W₄S₇Se (P3m1, no. 156) was studied in GFN1-xTB (tight binding), where its calculated minimum direct band gap equals 1.494 eV. Within rigid-ion Morse (force field), α-PbO2-type GeO2 (Pbcn) is found to have a V/N of 9 Å³ per atom. Experiment gives GeO2 (P42/mnm) a volume of 9.23 Å³/atom (diffraction). Within SevenNet-l3i5 (machine-learned potential), lithium metatitanate (C2/m, no. 12) (C2/m ordering, 50% unlike pairs) is found to have a relative energy E_rel (reference: C2/c ordering) of 0.005 meV per atom. Within PBEsol, RuIrCo (P3m1) (+2% uniaxial strain along [11-20]) is found to have a total magnetic moment per atom of 0.0 Bohr magnetons per atom. Within PBEsol, AuCu4In3 (P-6m2) is found to have a density of states within about 0.2 eV of the Fermi energy of 0.323 states/eV per atom. Within PBEsol, rammelsbergite (nickel diarsenide) (Pnnm, no. 58) (biaxial ε∥ = +1.6%, (001) plane) is found to have a V/N of 16 Å³ per atom. When unstrained NiAs2 (Pnnm) is measured, the volume is 16.29 Å³/atom (diffraction). Within PET-OMat-S (machine-learned potential), CoNiSi (F4̄3m, no. 216) is found to have a formation energy from the elements of -0.1 eV/atom. A sheet of HgZnCl₄ (+1.5% in-plane uniaxial strain perpendicular to the shortest lattice vector) was studied in HSE06@PBE, where its calculated E_gap equals 3.9 eV. YGa₂Al₃N₆ (Cm, no. 8) was studied in r2SCAN, where its calculated E_gap equals 2.9 eV. BaK₂S₂ (P3̄m1, no. 164) (-0.5% [112̄0] uniaxial strain) was studied in PBEsol, where its calculated minimum direct band gap equals 2.804 eV. AgNaF₂ (R3̄m, no. 166) was studied in rSCAN (remark: doubtful), where its harmonic mean of the directional hole effective masses equals 5.062 mₑ. TeSe (P3₂21, no. 154) (biaxial ε∥ = +1.6%, (0001) plane) was studied in PET-OMat-S+D3(BJ) (machine-learned potential), where its V/N equals 29 Å³ per atom.